Formula  Symmetry  Case  Method  Remark  Result  measured
Cu2Sb-type MnAlGe  P4/nmm  (100) surface, 7.7 Å film  SevenNet-l3i5 (machine-learned potential)  -  surface energy γ 1.3 J m-2  -
ordered YTa0.5Nb0.5O4  C2  point defect F_O (site 4 of 4), 1 in 16  PBEsol  -  substitutional energy 0.8 eV  -
ScCuTe2  P3m1  -  RPBE  doubtful: it includes the strain energy of another functional's geometry  formation enthalpy -0.7 eV per atom  -
(10-10) SiGe5C6 surface  P31m  4.8 Å film  PBEsol  -  IP 4.8 eV  -
TaNb2AsP2  Cm  point defect S_P (site 3 of 4), 1 in 12  PBEsol  doubtful: it includes the strain energy of another functional's geometry  substitutional energy -0.2 eV  -
CaSnTa2O7  Imma  -  PBEsol  doubtful: the cell and its end members may not have kept one structure  mixing energy relative to Ca2Ta2O7 and Sn2Ta2O7 in the Fd-3m structure -5.823 meV atom⁻¹  -
orthorhombic TNSe  -  two-dimensional structure, 2 layers  PBE+D3(BJ)  -  work function φ 4.9 eV  -
scandium(III) nitride  -  (001) thin film, about 9 Å thick, with Y for the outermost Sc  TPSS  -  conduction band minimum below the vacuum level 2.0 eV  -
InGaO3  R3c  -  HSE06@PBE  -  computed largest energy gap near the Fermi level 2.949 eV; computed highest occupied to lowest unoccupied eigenvalue gap 2.949 eV  InGaO3 (β-Ga2O3 type, C2/m): band gap = 3.3 eV (approximate)
Ba2PCl  R-3m  (11-20) surface, 6.9 Å film  r2SCAN  -  IP 2.9 eV  -
Hf2Zr2SnS10  P-3m1  point defect Li_i^0, 45-atom cell, from the pure elements  PBE+D3(BJ)  -  defect formation energy -1.8 eV  -
w-BN  P63mc  (10-10) surface, 8.8 Å film  LDA  -  conduction band minimum below the vacuum level 3.0 eV  BN (cubic, F-43m): electron affinity = -0.3 eV
(100) hafnium(IV) oxide surface  Pca2_1  7.8 Å film  PBEsol  doubtful  smallest interatomic separation 1.969 Å  -
InAl2Sb3  P1  point defect V_In^0 (site 2 of 2), 24-atom cell  r2SCAN  -  average outward breathing displacement of the defect's nearest neighbours -0.221 Å; maximum host-atom displacement 0.311 Å  -
Mg3CdZn2O6  Pm  point defect V_Zn^0 (site 2 of 2), 24-atom cell  PBE  -  M_tot per cell 2 Bohr magnetons; maximum spin magnetic moment on a single atom 0.386 Bohr magnetons  -
(100) TiSi2-type titanium digermanide surface  -  3.7 Å film  PBEsol  -  electronic DOS in a window of about ±0.2 eV centered on the Fermi energy 0.723 states/eV per atom  -
Na2PS3  C2/m  point defect Ba_Na (site 2 of 2), 1 in 12  PBEsol  -  computed largest energy gap near the Fermi level 2.290 eV; computed highest occupied to lowest unoccupied eigenvalue gap 0.000 eV  -
In2Ga2Se3Te  P3m1  Sn substituting for Ga (site 2 of 2), 1 in 8  LDA  doubtful: it includes the strain energy of another functional's geometry  substitutional energy 0.9 eV  -
C4A3  I-43m  point defect N_O (4-fold site), 1 in 26  vdW-DF  doubtful  M_tot per cell 1 Bohr magnetons  -
(101) bismuth oxyselenide surface  I4/mmm  3.7 Å film  optB88-vdW  -  IP 5.2 eV  Bi2O2Se (I4/mmm): ionisation energy = 5.1 eV (n-type, valence band level)
ZrMo2  I41/amd  neutral Zr vacancy, under -0.8% of biaxial strain in the (001) plane, 24-atom cell, Zr-rich  PET-OMAD-S (machine-learned potential)  -  defect formation energy 4.8 eV  -
(001) rock salt zinc monoxide surface  -  14.9 Å film  vdW-DF-cx  -  IP 4.9 eV  ZnO (P63mc): ionisation energy = 7.7 eV (hole-blocking layer, quoted as HOMO level)
yttrium monochloride  -  two-dimensional structure  r2SCAN  -  work function φ 4.6 eV  -
Zr2NbCN2  Imm2  -  SevenNet-l3i5 (machine-learned potential)  -  modulus of rigidity (Hill average) 122.4 GPa; Hill-averaged Young's modulus 313.3 GPa; ν_VRH 0.280; longitudinal sound speed in the polycrystalline material 7.460 km s⁻¹; transverse elastic wave velocity in the polycrystal 4.121 km s⁻¹; θD from the mean sound velocity 595.3 K  -
ordered Al0.5In0.5P0.5As0.5  Cm  -  PBEsol  doubtful  average high-frequency dielectric constant 10.42; zero-frequency electronic refractive index (directional average) 3.229  -
wurtzite ZnTe  P63mc  (11-20) surface, 6.4 Å film  AM05  -  IP 5.4 eV  ZnTe (F-43m): ionisation energy = 5.79 eV
ordered HgSe0.25Te0.5S0.25  Pm  -  PBEsol  -  mean separation ⟨d⟩ between tellurium and its 4 closest neighbors 2.805 Å; mean separation ⟨d⟩ between sulfur and its 4 closest neighbors 2.584 Å  -
TaNbVN3  P3m1  point defect Na_Ta, 1 in 4  r2SCAN  -  substitutional energy 4.2 eV  -
plumbous bromide  P6_3mc  point defect V_Pb^0, 24-atom cell  LDA  -  computed largest energy gap near the Fermi level 1.998 eV; computed highest occupied to lowest unoccupied eigenvalue gap 0.135 eV  undoped PbBr2 (Pnma): optical gap = 3.97 eV (8 K, polarized reflectance)
ordered AlSe0.75S0.25  Cm  point defect Al_S^0, 32-atom cell  LAK  -  M_tot per cell 1 Bohr magnetons; maximum spin magnetic moment on a single atom 0.084 Bohr magnetons  -
PdZnAl4  I222  In substituting for Zn, under -1.2% of biaxial strain in the (100) plane, 1 in 4  PBE  -  lattice parameter a 4.961 Å; lattice constant b 6.162 Å; c lattice constant 6.401 Å; mean distance between the dopant and its 10 nearest neighbours 2.750 Å; ΔV/V (per-atom volumes) 1.640 %  -
Sn2SiGeO8  P1  -  r2SCAN+D3(BJ)-ATM  -  electron band mass 0.51 m₀  -